vacancy-ordered double perovskite cesium hexabromoplatinate, vanadium on the platinum site, 1 of 4 replaced by hybrid DFT (HSE06) (remark: doubtful) => calculated widest gap near the Fermi level 1.748 eV [experiment: undoped Cs2PtBr6 (Fm-3m): optical gap 1.88 eV (powder)]